Simulation summary

Compound	Space group	System	Theory	Result	experiment
Sc2BiAs	P6_3/mmc	-	phonons alone in r2SCAN, at 300 K	electron MFP at 300 K from r²SCAN 13.9 nm	-
CaTh2N2F4	I4/mmm	temperature: 300	Boltzmann equation in PET-MAD, on a structure that the potential relaxed and DFT didn't	mean phonon thermal conductivity κph at 300 K from the Peierls-Boltzmann equation with a learned interatomic potential 4.12 W m⁻¹ K⁻¹; lattice thermal conductivity along the most conductive direction at 300 K from the Boltzmann transport equation with a machine-learned potential 5.39 W m⁻¹ K⁻¹; lattice thermal conductivity along the least conductive direction at 300 K (BTE, machine-learned potential) 1.59 W m⁻¹ K⁻¹; κL,max/κL,min at 300 K (MLIP, BTE) 3.39; κL,avg (300 K, isotopically pure, BTE, MLIP) 4.12 W m⁻¹ K⁻¹; avg. phonon linewidth/frequency (300 K, BTE, ML potential) 5.2 %	-
GeH2·NH3·H2O	P2_1	-	r2SCAN+rVV10	volume per atom 9.6 Å³ per atom	-
SbSeI	P3m1	-	DFT-r2SCAN	theoretical density 5.25 g/cm^3; ΔE vs. competing phases 43 meV/atom; crystal binding energy relative to isolated atoms 2.43 eV/atom	SbSeI (Pnma): density 5.88 g/cm³ (298 K, X-ray)
BeV2O6	I-42d	-	r2SCAN+rVV10	theoretical density 2.37 g/cm^3; ΔE vs. competing phases 55 meV/atom; crystal binding energy relative to isolated atoms 5.99 eV/atom	-
PbTeO3	R3m	-	a calculation of effective masses (r2SCAN on HSE06's structure, without spin-orbit coupling)	hole effective mass in the lightest direction 0.33 m_e; hole effective mass in the heaviest direction 0.59 m_e; splitting between the top two valence bands at the VBM 1.92 eV; minimum CB to CB+1 separation ΔE_min around the CBM 0.34 eV; minimum VB1–VB2 splitting over states near the VBM 1.82 eV	-
Hg2O	P3_121	-	the Wannier-Mott model (on r2SCAN's masses and permittivity)	Wannier-Mott exciton radius 62.2 Å; Wannier-Mott exciton binding energy 0.011 eV	-
Zr2S3	C2/m	-	DFT-r2SCAN	solar absorptivity of a planar surface 54 %; daylight transmittance at a film thickness of 200 nm 0.0 %	-
LiHfSe2	P-3m1	-	r2SCAN+rVV10	net magnetic moment μ 0.00 μ_B/atom	-
YNiSi2	Cmcm	-	DFT-PBEsol	theoretical density 5.30 g/cm^3; electronic density of states at the Fermi level N(EF) 0.50 per eV per atom	-
CuTl2	Fm-3m	-	DFT-r2SCAN	net magnetic moment μ 0.00 μ_B/atom	-
WO3	R3c	-	r2SCAN+rVV10	net magnetic moment μ 0.00 μ_B/atom	-
RbSnBr3	Pmc2_1	-	r2SCAN+rVV10	volume per atom 36.9 Å³ per atom	-
Re3BeAlSi4	Imm2	-	time-dependent LDA	main peak position of the TDDFT energy-loss function 22.3 eV	-
Nd3AgSiS7	P63	-	r2SCAN+rVV10	lowest Γ-point optical vibrational wavenumber 36 cm-1; highest optical phonon frequency for q → 0 including the nonanalytic term 568 cm-1; mean polar phonon frequency 158 cm-1	-
Ba2InO3Br	P4/nmm	-	r2SCAN+rVV10	computed energy band gap 2.57 eV	-
CsYbBr3	Pm-3m	-	r2SCAN+rVV10	maximum Brillouin figure of merit n⁷p²/(ρv) 775.5 10⁻⁹ m² s/kg; mean refractive index change per unit pressure 38.67 10⁻³ per GPa; maximum stress-optic coefficient 19 per TPa; maximum acousto-optic figure of merit M2 for longitudinal waves 49.33 10⁻¹⁵ s³/kg	-
Th2AsO5F	P-1	-	r2SCAN+rVV10	lowest Γ-point optical vibrational wavenumber 65 cm-1; highest optical phonon frequency for q → 0 including the nonanalytic term 777 cm-1; smallest eigenvalue of the total (electronic + ionic) static dielectric tensor 7.31	-
ordered TlI1.5Br0.5	P4/nmm	-	r2SCAN+rVV10	volume per atom 40.2 Å³ per atom	-
La2PdSb2	P-6m2	-	r2SCAN+rVV10	E_form -1.30 eV/atom	-
Hg2NbCl7	Cc	temperature: 300, bands: hse06, carriers: holes, doping: 19	perturbation theory (r2SCAN)	optical dielectric constant (AMSET input) 4.5	-
MgVO2(PO4)	P1	-	DFT-r2SCAN	volume per atom 10.7 Å³ per atom	-
NaOs3O9	P-3m1	-	DFT-r2SCAN	net magnetic moment μ 0.00 μ_B/atom	-
ThCr2Si2-type BaPd2As2	-	-	DFT-r2SCAN	theoretical density 7.80 g/cm^3; ΔE vs. competing phases 25 meV/atom; crystal binding energy relative to isolated atoms 4.02 eV/atom; electronic density of states at the Fermi level N(EF) 0.42 per eV per atom	-
KNa2NiGe3	Cmcm	-	r2SCAN+rVV10	theoretical density 3.61 g/cm^3; ΔE vs. competing phases 69 meV/atom; crystal binding energy relative to isolated atoms 3.07 eV/atom; electronic density of states at the Fermi level N(EF) 0.20 per eV per atom	-
ScZr	Pm-3m	-	DFT-r2SCAN	computed energy band gap 0.00 eV	-
Mg2PdAl	P6_3/mmc	wavelength: 532, thickness: 10	DFT-PBEsol	lowest plasma energy ħω_p over all polarisations 4.01 eV; R(532 nm) 55 %; plasmonic quality factor −ε1/ε2 at 532 nm 0.34; lightness L* 81; color coordinate a* 7; b* 3	-
PbFCl-type SrClF	-	-	r2SCAN+D3	computed energy band gap 6.49 eV	-
BaZnSbF	P4/nmm	-	r2SCAN+rVV10	volume per atom 23.7 Å³ per atom	volume 24.08 Å³/atom (293 K, diffraction)
NbFeCo2	P4/mmm	-	DFT-PBE	maximum magnetic moment on an individual atom 1.61 μB; saturation magnetic polarisation Js 0.41 T; spin polarization ratio at the Fermi energy (absolute value) 14 %; ferromagnetic stabilization energy relative to the lowest competing magnetic order 27 meV per magnetic atom	-
Cs4ZrTe3Se	R3c	-	r2SCAN+rVV10	volume per atom 45.8 Å³ per atom	-
ThZr(CN2)N2	P3m1	-	DFT-r2SCAN	E_form -1.29 eV/atom	-